Computed values

compound; symmetry; method; result; measured
tetragonal RbKLi₂Se₂; P4mm; HSE06; "calculated smallest direct gap 3.49 eV; calculated Eg (with SOC) 3.31 eV; calculated direct band gap with SOC 3.36 eV"; -
monoclinic silicon monophosphide (SiP); C2/m; HSE06; "calculated smallest direct gap 1.70 eV; calculated Eg (with SOC) 1.63 eV"; SiP (Cmc21): band gap = 1.71 eV
monoclinic AuSnAs; C2; HSE06; "calculated smallest direct gap 0.84 eV; calculated Eg (with SOC) 0.15 eV; calculated direct band gap with SOC 0.73 eV"; -
monoclinic Na₂PdO₃; C2/m; HSE06; "calculated smallest direct gap 2.97 eV; calculated Eg (with SOC) 2.75 eV"; -
orthorhombic KBa₂Br₅; Immm; HSE06; "calculated smallest direct gap 4.68 eV; calculated Eg (with SOC) 4.60 eV"; -
monoclinic K₂Mn(SO₄)F₃; P2₁/c; HSE06; calculated smallest direct gap 3.62 eV; -
LaSeS; P21/c; HSE06; "calculated smallest direct gap 1.59 eV; calculated Eg (with SOC) 0.30 eV"; -
orthorhombic YBi₃O₄Cl₄; Pmm2; HSE06; "calculated smallest direct gap 3.82 eV; calculated Eg (with SOC) 3.37 eV; calculated direct band gap with SOC 3.37 eV"; -